IrFeSrO6 (space group #149) by HSE → calculated band gap 1.4 eV
Hf3ZrTc2 (space group P4/mmm), (103) surface, slab: large by r²SCAN → adsorption energy of F by r2SCAN -3.119 eV
CaFe3Si4O12 (space group C2) by r2SCAN+U → density 3.80 g/cm³, energy above competing phases 7 meV/atom
monoclinic iron(III) arsenate, (10-2) face by r2SCAN+U → surface energy 0.8 J/m²
Rh6YAs4 (space group #187) by r²SCAN → bulk modulus 194 GPa
Al2Mg2Po5 (space group #5) by r²SCAN → density 5.88 g/cm³, energy above competing phases 19 meV/atom, cohesive energy 2.90 eV/atom
PbY2O (space group #129), neutral Y vacancy (V_Y), at the Y-rich extreme by r²SCAN → defect formation energy 1.5 eV
BiO2 (space group C2/c) by r²SCAN → energy of formation -1.1 eV per atom
3C-IrSrO3, (011) face by r²SCAN → work function 3.9 eV [experiment: IrSrO3 (orthorhombic perovskite, Pnma): work function 5.3 eV (film, XPS secondary electron cut-off)]
SnSr4As4 (space group #218) by r2SCAN+rVV10 → volume 31 Å³ per atom
La2BaO4 (space group #227), (311) face by r²SCAN → surface energy 0.8 J/m²
SnGeO4 (space group #113), (101) face by HSE06, as a correction to r2SCAN+rVV10 → ionisation energy by HSE06 8.60 eV, electron affinity by HSE06 at the most stable face 5.53 eV
SnMgNa2Te4 (space group #5) by r2SCAN+rVV10 → calculated band gap 1.4 eV
tungstia (space group #14) by r²SCAN → density 7.25 g/cm³, energy above competing phases -49 meV/atom, cohesive energy 6.44 eV/atom [experiment: WO3 (triclinic, P-1): density 7.16 g/cm³, cohesive energy 6.3084 eV per atom (0 K)]
Ga2Cd5Se8 (space group #119) by r2SCAN+rVV10 → energy of formation -0.7 eV per atom
In2Ag2Sr (space group #62) by r²SCAN → energy of the cheapest swap of two unlike atoms 0.14 eV
zircon-type thorium orthogermanate by HSE → energy of formation -2.9 eV per atom
ZnRu5Si4 (space group #123) by r²SCAN → net moment 0.0 μB per atom
GeSiS4 (space group #82) by QSGW with the vertex → band gap by QSGW with the vertex 4.37 eV, least direct gap by QSGW with the vertex 4.59 eV
GaCoMn (space group #107), (105) face by r²SCAN → surface energy 1.8 J/m²
AlCuCr (space group #129) by r²SCAN → density 6.18 g/cm³, energy above competing phases 59 meV/atom, cohesive energy 3.80 eV/atom, states at Fermi level 0.49 per eV per atom
Cr2TeO6 (space group #136) by r2SCAN+U+rVV10 → density 5.84 g/cm³, energy above competing phases -124 meV/atom
Ca3Ga2P4 (space group C2/c), (010) surface by r2SCAN+rVV10 → surface energy 0.8 J/m²
Cu4Bi4Se9 (space group #62) by r2SCAN+rVV10 → bulk modulus 50 GPa